First-principles data

BaFe₂F₈ [C2]
functional: r²SCAN
largest spin moment on one atom: 4.105 μB

Mn2CoAl [F-43m]
functional: vdW-DF-C09
remark: doubtful: the moment doesn't fit the electron count, so bands are partly filled on this k-mesh
largest spin moment on one atom: 3.198 μB

ZrGeO4 [I41/a], Re substituting for Ge, 1 in 8
functional: r²SCAN
remark: doubtful: two programs disagree under PBEsol
largest spin moment on one atom: 0.505 μB

dolerophanite (Cu₂SO₅)
functional: SOGGA
remark: doubtful: the moment doesn't fit the electron count, so bands are partly filled on this k-mesh
largest spin moment on one atom: 0.468 μB
measured: ordered moment 0.86 μB (monoclinic dolerophanite, for Cu, 1.5 K, neutron powder diffraction)